PBE run on K2NiO2 in I4/mmm finished: maximum local magnetic moment = 1.19 μB, μ0M = 0.00 T, ferromagnetic stabilization energy relative to the lowest competing magnetic order = -7 meV per magnetic atom
HSE06 run on Rb2MnF5 in P4/mmm, no. 123 finished: theoretical Eg = 4.11 eV
r2SCAN run on CsNi2S2 in I4/mmm (remark: the magnetic order is undecided) finished: maximum local magnetic moment = 0.95 μB, μ0M = 0.00 T, magnitude of the spin polarization at the Fermi level = 0.0 %, ferromagnetic stabilization energy relative to the lowest competing magnetic order = -3 meV per magnetic atom
a test of r²SCAN+U's magnetic order (no splitting calculated) run on Cs4CdNi3F12 in R-3m, no. 166 finished: mean AM spin splitting at the HSE06 level = 0.000 eV
r2SCAN run on Mn5Ni2Zn2Al in C2/m, no. 12 finished: net magnetization = 2.03 μB/atom
r2SCAN run on LiOsMoO6 in P1 finished: maximum local magnetic moment = 0.89 μB, μ0M = 0.00 T, ferromagnetic stabilization energy relative to the lowest competing magnetic order = -105 meV per magnetic atom
PBE run on SrAuBi in P63mc finished: ρ = 8.96 g/cm³, energy relative to competing phases = -72 meV per atom, atomization energy per atom = 3.14 eV/atom, DOS at EF = 0.05 per eV per atom
r²SCAN+rVV10 run on MnNi4Be2Bi in P4/nmm, no. 129 finished: ρ = 8.54 g/cm³, atomization energy per atom = 4.44 eV/atom, DOS at EF = 0.28 per eV per atom
a learned potential, on a structure that the potential relaxed and DFT didn't run on Zr2AlAs2 in P-3m1 finished: mean atomic volume of the structure optimised with a machine-learned potential and not with DFT = 20.84 A^3/atom, MLIP formation energy (MLIP-relaxed structure, no DFT relaxation) = -0.530 eV/atom, energy relative to competing phases from a machine-learning potential, on a geometry optimized with the potential but not with DFT = 546 meV per atom
r²SCANh run on CaSiN2 in P3121, no. 152 finished: theoretical smallest valence-to-conduction band separation at the same k-point = 5.14 eV, ρ = 3.29 g/cm³ [lab value: CaSiN2 (orthorhombic, Pbca): optical gap = 4.16 eV (approximate value, diffuse reflection spectrum)]
PBE run on HoScS2 in R-3m, no. 166 finished: average volume per atom = 19.2 A^3/atom
r2SCAN run on VW2GaB4 in Pmmm, no. 47 finished: net magnetization = 0.00 μB/atom
PBE run on Ni4CuAl3 in Im-3m, no. 229 finished: heat of formation = -0.50 eV/atom
r²SCAN+rVV10 run on CsAgCl4 in C2/c finished: average volume per atom = 29.2 A^3/atom
r2SCAN run on Li2NdTe2 in P-3m1, no. 164 finished: heat of formation = -1.38 eV/atom
r²SCAN+U run on K2CoPdF6 in P21/c, no. 14 finished: maximum local magnetic moment = 2.57 μB, μ0M = 0.08 T, ferromagnetic stabilization energy relative to the lowest competing magnetic order = -134 meV per magnetic atom
r2SCAN run on LiNbO3-type PbZnO3 finished: first-step weight loss due to O2 release = 3.3 %
r²SCAN+rVV10 run on LuI2 in P-3m1 finished: theoretical Eg = 0.00 eV
r2SCAN run on Ni2SnGe in Pmmn finished: heat of formation = -0.22 eV/atom
PBE run on TbTaO4 in P2/c finished: average volume per atom = 12.7 A^3/atom
r2SCAN run on BaCuCoO3 in C2/c, no. 15 finished: transport spin polarization for the optimal current direction = 0.0 %, maximum altermagnetic spin splitting = 0.00 eV, average altermagnetic (AM) splitting of opposite-spin bands = 0.000 eV, energy of the lowest non-altermagnetic order relative to the lowest altermagnetic order = -1.5 meV per magnetic atom
r2SCAN run on Pt2CoGa in I4/mmm, no. 139 finished: maximum local magnetic moment = 2.04 μB, μ0M = 0.46 T, magnitude of the spin polarization at the Fermi level = 6 %, ferromagnetic stabilization energy relative to the lowest competing magnetic order = 67 meV per magnetic atom
r²SCAN+rVV10 run on cubic ZrOS, no spin finished: average volume per atom = 15.5 A^3/atom [lab value: ZrOS (P213): volume = 15.40 Å³/atom (diffraction)]
r²SCAN+rVV10 run on hexagonal K3Bi in P63/mmc, no. 194 finished: average volume per atom = 44.1 A^3/atom [lab value: volume = 45.17 Å³/atom (diffraction)]